First-principles data

Crystal & Space group & Case & Functional & Mean atomic volume [Å³/atom] & measured \\
\hline
RbCl₂ & I4/mmm & (110) in-plane biaxial strain of +3% & HSE06 & 40.9 & - \\
Cs₄MgCdSn₂ & C2/m & - & PET-MAD-S 1.6+D3(BJ) (machine-learned potential) & 45.8 & - \\
CrAl & Fd-3m & - & r²SCAN & 13.8 & - \\
In4AlP2As3 & R3m & - & r²SCAN & 26.2 & - \\
Y2OS2 & P4/nmm & - & r2SCAN+D3(BJ) & 20.3 & Y2OS2 (P21/c): volume = 19.20 Å³/atom (293 K, diffraction) \\
Cu₃Ag & P6₃/mmc & - & MACE-MPA-0 (machine-learned potential) & 13.6 & - \\
hexagonal WSi₂ & - & uniaxially strained by +0.8% along [1-100] & r²SCAN & 13.4 & unstrained WSi2 (I4/mmm): volume = 13.48 Å³/atom (diffraction) \\
Ta2CoIrGe2 & Pmc21 & +2.4% biaxial strain in the (100) plane & r²SCAN & 15.0 & - \\
CaSi₂ & P4₂/mnm & - & r²SCAN & 31.8 & CaSi2 (P-3m1): volume = 22.25 Å³/atom (diffraction) \\
Cr₆IrRh & Pm-3 & (001) in-plane biaxial strain of -1% & PBEsol & 11.9 & - \\
spinel CoFe₂O₄ & - & - & rigid-ion Morse (force field) & 10.3 & - \\
Hg₆S₄SeTe & P3m1 & uniaxially strained by -3% along [11-20] & PBEsol & 27.3 & - \\
TiAu4 & I4/m & -1% biaxial strain in the (001) plane & optPBE-vdW & 17.5 & - \\
Pd₇Pb & Fm-3m & external pressure of 6 GPa & PBEsol & 15.0 & - \\
Hg₃Bi₂S₂Cl₈ & C2/m & - & PET-MAD-S 1.6+D3(BJ) (machine-learned potential) & 26.7 & volume = 26.40 Å³/atom (293 K, diffraction) \\
Ba3SrZr2S4Te4 & Amm2 & - & PBEsol & 30.1 & - \\